formula, symmetry, system, theory, calculated smallest direct gap [eV], experiment
Mg2OsH6, "Fm-3m, no. 225", -, DFT-PBEsol, 3.237, -
Si3GeSn2, "P3m1, no. 156", "(11-20) surface, 8.2 Å slab, dangling bonds saturated with H", rev-vdW-DF2, 0.995, -
AlBNAs, "R3m, no. 160", -, HSE06@PBE, 1.400, -
Sr4SSe3, "R-3m, no. 166", "(10-10) surface, 6.3 Å thick film", RPBE, 1.538, -
K4NaCl5, "I4/m, no. 87", "(001) surface, 9.2 Å thick film", HSE06@PBE, 6.238, -
KH2N, "P4_2/ncm, no. 138", "(100) surface, 9.9 Å thick film", PBEsol+D3, 2.197, -
half-Heusler HfNiSn, "F-43m, no. 216", -, DFT-PBE, 1.101, -
CdZnCl4, "C2/m, no. 12", "2D slab, 1 monolayer", DFT (LDA), 3.832, -
GaAlNP, "P3m1, no. 156", "(11-20) surface, 7.1 Å thick film", DFT-HSE06, 1.945, -
fluorite CaF2, -, "(111) surface, 9.2 Å thick film", DFT (LDA), 7.078, "bulk CaF2 (fluorite, Fm-3m): smallest direct gap 11.7 eV (single crystal, Γ15-Γ1 interband transition, above exciton peak, reflection spectra)"
orthorhombic MgSiN2, "Pna2_1, no. 33", "(100) surface, 5.3 Å thick film", PW91, 2.313, "MgSiN2 (Pna21): smallest direct gap 6.35 eV (film, optical transmittance)"
HfGeO4, "Cmmm, no. 65", -, SCAN, 2.267, -